crystal; space group; system; theory; remark; result; measured
rock-salt TaC; No. 225; -; PBEsol; -; average DOS within approximately ±0.4 eV of the Fermi level 0.308 states/eV per atom; -
chalcopyrite AgInS₂; No. 122; Ag-site Hg (Hg_Ag), 1 in 8; r2SCAN; -; "length of lattice vector a 5.918 Å; cell parameter along the c axis 11.41 Å; doped-site bond distance d_avg, averaged over the 4 nearest neighbours 2.643 Å; relative change in volume per atom 1.638 %"; -
monoclinic NiAgAl₂; No. 12; (010) surface, 7.1 Å film; vdW-DF; -; average DOS within approximately ±0.2 eV of the Fermi level 0.653 states/eV per atom; -
orthorhombic Ti₂N₂S; No. 36; -; PBE; -; mean atomic volume 18.5 Å³ per atom; -
Ba2HfZrSO5; Imma; -; LDA; doubtful: it includes the strain energy of another functional's geometry; enthalpy of mixing ΔH_mix from the P4/mmm end members Ba₂HfZrO₆ and Ba₂HfZrS₆ 63.70 meV per atom; -
triclinic InGaAl₈As₁₀; No. 1; neutral Al-site vacancy (V_Al) (site 3 of 8), 40-atom cell; PBE; -; "average outward movement of the atoms coordinating the defect site -0.129 Å; greatest distance moved by any host atom 0.224 Å"; -
tetragonal ZrO₂; -; (100) surface, 10.8 Å film; PBEsol; -; "average distance from each atom to its closest neighbor 2.026 Å; slab thickness between the outermost nuclei 9.389 Å; shortest interatomic distance 1.993 Å"; -
CdHgZnTe3; Imm2; neutral Zn-on-Cd antisite, 30-atom cell, from the pure elements; PET-OMAD-S (machine-learned potential); -; defect formation energy -0.02 eV; -
tetragonal HfZrSi₂O₈; No. 119; neutral O-site vacancy (V_O) (site 1 of 2), 36-atom cell, from the pure elements; LDA; doubtful; defect formation energy 6.23 eV; -
hexagonal close-packed Pb; -; -; PBEsol; -; "average DOS within approximately ±0.2 eV of the Fermi level 0.548 states/eV per atom; mean Fermi velocity ⟨vF⟩ 10.42 10⁵ m/s"; -
LiTaO3; Cmcm; (100) surface, 13.2 Å film; LDA; -; calculated smallest direct gap 3.538 eV; bulk LiTaO3 (R3c): smallest direct gap = 4.9 eV (298 K)
altaite (PbTe); -; Te-site As (As_Te), 1 in 16; PBE; -; "length of lattice vector a 6.534 Å; doped-site bond distance d_avg, averaged over the 6 nearest neighbours 3.090 Å; relative change in volume per atom -1.564 %"; -
B2 RuAl; -; (110) surface, 12.6 Å film; r2SCAN; -; specific surface energy 2.48 J/m2; -
orthorhombic Zr₃WRu₂Si₃; No. 38; -; PET-OMAD-S (machine-learned potential); without LO-TO splitting; top zone-centre optical mode 411 cm⁻¹; -
monoclinic In₂Ga₄AsSb₅; No. 6; neutral Sb-site vacancy (V_Sb) (site 2 of 5), 24-atom cell, from the pure elements; r2SCAN+SOC; doubtful: it includes the strain energy of another functional's geometry; defect formation energy 2.97 eV; -
monoclinic SnPbSi₃CGe₄; No. 8; (010) surface, 7.8 Å film; PBE; -; specific surface energy 0.53 J/m2; -
monoclinic In₄GaP₄As; No. 8; (010) surface, 6.2 Å film; PBEsol; -; "average distance from each atom to its closest neighbor 2.471 Å; slab thickness between the outermost nuclei 4.855 Å; shortest interatomic distance 2.320 Å"; -
trigonal W₂SeTe₃; No. 156; Te-site As (As_Te) (site 1 of 3), 8.33% As; r2SCAN+rVV10; doubtful: the moment doesn't fit the electron count, so bands are partly filled on this k-mesh; "calculated largest eigenvalue gap in the neighborhood of the Fermi level 0.465 eV; calculated occupied-unoccupied gap 0.000 eV"; -
trigonal TaSnSe₄; No. 164; neutral F interstitial (Fᵢ), 24-atom cell; LAK; -; average DOS within approximately ±0.4 eV of the Fermi level 0.267 states/eV per atom; -
rhombohedral Ge₃Si₄; No. 160; Si-site P (P_Si) (site 3 of 8), 4.17% P; PBEsol; -; "length of lattice vector a 3.914 Å; cell parameter along the c axis 66.62 Å; doped-site bond distance d_avg, averaged over the 4 nearest neighbours 2.356 Å; relative change in volume per atom -0.475 %"; -
InGaAlN3; P3m1; (11-20) surface, 8.2 Å film; PBE; -; ionization potential 5.19 eV; -
AuCu3-type YSn₃; No. 221; (111) surface, 5.4 Å film; LDA; -; specific surface energy 0.71 J/m2; -
tetragonal Mg₂CdZnO₄; No. 123; neutral O-site vacancy (V_O) (next to 2 Cd and 4 Mg), 32-atom cell; r2SCAN; -; "average outward movement of the atoms coordinating the defect site -0.085 Å; greatest distance moved by any host atom 0.650 Å"; -
monoclinic HfZrSe₄; No. 12; atomically thin sheet, 1 layer; PBE+D3(BJ); -; cleaving energy 0.44 J/m2; -
hexagonal Mg₁₄AgSb; No. 187; -; PBEsol; -; average DOS within approximately ±0.4 eV of the Fermi level 0.413 states/eV per atom; -
Cs4IBr3; Im-3m; -; MS2; -; enthalpy of mixing ΔH_mix from the Pm3̄m end members CsBr and CsI 13.98 meV per atom; -
rutile (TiO₂); -; (110) surface, 12.9 Å film; LDA; -; ionization potential 7.70 eV; ionisation energy = 7.67 eV (single crystal, (110) face, UPS work function plus XPS valence-band edge)
orthorhombic VW₂NbS₈; No. 25; S-site Cl (Cl_S) (site 3 of 4), 1 in 16; vdW-DF; doubtful; "net magnetic moment of the simulation cell (spin only) 1.523 μB; largest local magnetic moment (spin contribution) 0.580 μB"; -
orthorhombic Li₂La₂Si₂Ge; No. 36; -; PET-MAD-S 1.6 (machine-learned potential); -; "isotropic aggregate VS 2.926 km s⁻¹; elastic-constant Debye temperature TD 347.6 K"; -
hexagonal TiMo₃N₄; No. 187; -; PET-OMAD-S (machine-learned potential); -; heat of formation -0.91 eV atom⁻¹; -
tetragonal double perovskite Sr₂GaSbO₆; -; (100) surface, 5.5 Å film; r2SCAN+D3(BJ); -; ionization potential 5.44 eV; -
Nb4InC3; P63/mmc; -; PBEsol; -; "length of lattice vector a 3.137 Å; cell parameter along the c axis 24.71 Å"; -